Formula	Symmetry	Case	observed	Functional	Remark	Result
HfTaZn	Fmmm	-	-	MACE-MPA-0 (machine-learned potential)	-	V/N 18 Å^3/atom
Mg2Cd2ZnSe5	Imm2	-	-	M06-SX	-	calculated VBM–CBM gap 2.5 eV
γ-CuTi-type AgTi	-	-	AgTi (P4/mmm): volume 17.17 Å³/atom (diffraction)	LDA	-	V/N 16 Å^3/atom
KScS2	P-3m1	-	-	OFR2	-	hole conductivity effective mass (directional harmonic mean) 0.512 mₑ
Al2PSb	Pmc21	-	-	r2SCAN0	-	calculated direct gap Eg,dir 2.340 eV
Mg4PdTl	I422	-	-	r2SCAN+rVV10	-	V/N 21 Å^3/atom
AgCu	P63/mmc	-	-	PBEsol	-	in-plane ρλ product 13.72 10⁻¹⁶ Ω m²; ρλ product along [001] 10.61 10⁻¹⁶ Ω m²
Zr6WPt	I4/mmm	pressure: 1.5 GPa	-	r2SCAN+SOC	-	V/N 20 Å^3/atom
zirconium ditelluride (ZrTe2)	R-3m	uniaxially strained by -1.2% along [11-20]	-	rVV10	without LO-TO splitting	highest-frequency Γ mode without LO–TO splitting 202 cm^-1
CaSc2Rh3	P4/mmm	-	-	PET-OMat-S (machine-learned potential)	without LO-TO splitting	highest-frequency Γ mode without LO–TO splitting 282 cm^-1
Sr2BiInS5	Cmc21	-	-	PBEsol	-	relative permittivity εr (electronic contribution, averaged over directions) 7.591; long-wavelength index of refraction (isotropic average) 2.755
BaPt2In	R-3m	-	-	LDA	-	density of electronic states g(E) within roughly 0.2 eV on either side of the Fermi level 0.424 states/eV per atom; avg. Fermi velocity vF 5.493 10⁵ m/s
Mg2Hg2ZnS5	R3m	using the Cd2Hg2ZnS5 cell parameters	-	r2SCAN	-	lowest zone-center optical phonon frequency (negative if imaginary) 22.61 cm^-1
CrMo2Fe6Si3	Immm	-	-	LDA	-	magnetic moment 0.4 μB/atom
gallium (Ga)	R-3m	pressure: 1 GPa	Ga (Cmcm) at ambient pressure: volume 18.68 Å³/atom (257 K, diffraction)	HSE06	-	V/N 22 Å^3/atom
NaAlSe2	C2/c	-	-	HSE06	-	V/N 26 Å^3/atom
Cu2CdSnS2TeSe	P1	-	-	MACE-MPA-0 (machine-learned potential)	-	V/N 25 Å^3/atom
Co2Fe3	C2/m	biaxially strained by +2.4% in the (001) plane	-	HSE06	-	magnetic moment 2.5 μB/atom
Sc3InAl2N6	P3m1	-	-	evGW0@PBEsol	-	calculated direct gap Eg,dir 2.567 eV
MgZnSi2As4	I-4	-	-	r2SCAN	-	calculated direct gap Eg,dir 1.493 eV
NiCu2	I4/mmm	uniaxially strained by -1.6% along [110]	-	PET-OMAD-S (machine-learned potential)	without LO-TO splitting	highest-frequency Γ mode without LO–TO splitting 255 cm^-1
K2SrMgBi2	P-4m2	-	-	MS-B86bl	-	CBM effective mass 0.10 mₑ
CaMnSi2O6	R-3	uniaxially strained by -1% along [11-20]	-	SevenNet-l3i5 (machine-learned potential)	without LO-TO splitting	highest-frequency Γ mode without LO–TO splitting 1064 cm^-1
zinc-blende MgSe	F-43m	+1% biaxial strain in the (110) plane	-	PBEsol	-	V/N 26 Å^3/atom
Sc3Bi2Se	Immm	-	-	MACE-MPA-0 (machine-learned potential)	-	lowest zone-center optical phonon frequency (negative if imaginary) 47.92 cm^-1
CsKTeBr4I2	I-4m2	-	-	HSE06	-	CBM effective mass 0.39 mₑ
YLuO3	Pnma	biaxially strained by +3% in the (001) plane	-	r2SCAN	-	longest Y–X distance (X = first-shell neighbor) 2.579 Å; strain component in the direction normal to (001) -2.445 %
MoFeCoPb	F-43m	-	-	PBEsol	-	formation energy 0.5 eV atom⁻¹
ordered W0.5Mo0.5O2	Imm2	-	-	SOGGA	-	calculated VBM–CBM gap 0.0 eV
PbNb2GaSb2	P-4m2	-	-	rev-vdW-DF2	-	formation energy 0.0 eV atom⁻¹
wurtzite boron phosphide	P63mc	biaxially strained by +2.25% in the (11-20) plane	-	WC	-	energy difference ΔE with respect to the unstrained lattice 15.93 meV atom⁻¹; mean in-plane stress (negative in compression) 9.188 GPa
NbInSn	Cmcm	-	-	BEEF-vdW	-	density of electronic states g(E) within roughly 0.2 eV on either side of the Fermi level 0.416 states/eV per atom